Simulation summary

orthorhombic Ta₃TiC₄ (Pmmm), +1.5% [010] uniaxial strain / PBE / lattice constant a 3.137 Å / b-axis lattice constant 4.519 Å / cell length c 6.271 Å / mass per unit volume 11.93 g/cc / avg. NN distance rNN 2.210 Å / shortest C–neighbor distance in the first coordination shell 2.201 Å
monoclinic AgCu₅Sn₂ (Pm), -0.75% [100] uniaxial strain / PET-OMAD-S (machine-learned potential) / energy relative to the unstrained structure 0.182 meV atom⁻¹ / stress along the uniaxial loading direction (positive for tension) -0.531 GPa
TaWMoP3 (Amm2) / PBEsol / E_form -0.7 eV/atom
rhombohedral ordered Ga₀.₅Al₀.₅N (R3̄m) / PBEsol / C33 588.4 GPa / C44 146.1 GPa / Hill-averaged Poisson ratio 0.211 / vL (polycrystal) 9.104 km/s / shear sound speed (polycrystalline) 5.511 km/s / elastic Debye temperature θD 876.8 K
CsAu3O2 (P-3m1) / PBE / average volume per atom 29 Å3/atom
L11 CoPt (R-3m), spins alternating (0001) planes / PBE / average volume per atom 14 Å3/atom; vs experiment: CoPt (P4/mmm): volume = 13.34 Å³/atom (diffraction)
monoclinic ordered Mg₀.₂₅Zn₀.₇₅O (Cm), ε_biax = -2.4% in the (100) plane / rigid-ion Morse (force field) / average volume per atom 12 Å3/atom
cubic Ca₂OsH₆ (Fm3̄m) / PBEsol / B0 63 GPa
monoclinic Mn₂SnMoO₇ (Cm), ε_biax = -1% in the (001) plane / LDA / lattice constant a 6.614 Å / b-axis lattice constant 8.466 Å / cell length c 5.338 Å / mass per unit volume 4.988 g/cc / avg. NN distance rNN 1.883 Å / shortest Sn–neighbor distance in the first coordination shell 1.951 Å
hexagonal Au₃Sb (P6̄m2) / PET-OMat-S (machine-learned potential) / E_form 0.1 eV/atom
tetragonal ordered Zr₀.₅Hf₀.₅O₂ (P4̄m2), ε_biax = +2% in the (001) plane / PBE / lattice strain Δd/d0 of the (001) planes -0.725 %
monoclinic ordered MoS₁.₅Se₀.₅ (P2₁/m), ε_biax = -1.2% in the (001) plane / r²SCAN+D3(BJ) / calculated minimum vertical band gap 1.493 eV
hexagonal NbN (P6₃mc) / r2SCAN / lattice constant a 3.175 Å / cell length c 6.011 Å / mass per unit volume 6.766 g/cc / avg. NN distance rNN 1.973 Å; vs experiment: NbN (cubic, Fm-3m): density = 8.47 g/cm³ (298 K)
tetragonal HfCr₂N₃ (I4/mmm), fixed HfTi₂N₃ cell / PBEsol / DOS within ~0.2 eV of EF 0.404 states/eV per atom / spin polarization P close to the Fermi level 33.54 % / maximum local spin moment 2.642 μ_B
hexagonal Li₂Zn (P6/mmm) / PBE / DOS within ~0.2 eV of EF 0.447 states/eV per atom
LaSnAlTiO6 (F-43m), -3.6% uniaxial strain along [001] / HSE06 / calculated minimum vertical band gap 2.908 eV